Simulation summary

Within GGA-PBEsol, orthorhombic Hf6Sc2AsP3 (Amm2) (cell parameters taken from Sc2Ti6AsP3) is found to have a density of states within about 0.4 eV of the Fermi level of 0.468 states/eV per atom.

Within r²SCAN, monoclinic CrMoSb4 (Cm) (+1.2% isotropic strain within the (001) plane) is found to have a density of states within about 0.4 eV of the Fermi level of 0.411 states/eV per atom, a largest spin moment on one atom of 3.167 μB, an energy relative to the unstrained cell of 3.134 meV/atom and a mean in-plane stress, positive in tension of 1.838 GPa.

Within r²SCAN, tetragonal Nb5Si3 (I4/mcm) ([100] axis strained uniaxially by -1.5%) is found to have a density of states within about 0.4 eV of the Fermi level of 0.393 states/eV per atom, an energy relative to the unstrained cell of 4.009 meV/atom and a uniaxial stress, positive in tension of -5.402 GPa.

Cu4O3 (I41/amd) (+1.5% uniaxial strain along [100]) was studied in GGA-PBEsol, where its density of states within about 0.4 eV of the Fermi level equals 0.445 states/eV per atom, its spin polarisation near the Fermi level equals 3.36 % and its largest spin moment on one atom equals 0.288 μB. Measurements on unstrained Cu4O3 (I41/amd) find an ordered moment of 0.46 μB (single crystal, for Cu, single-crystal neutron diffraction).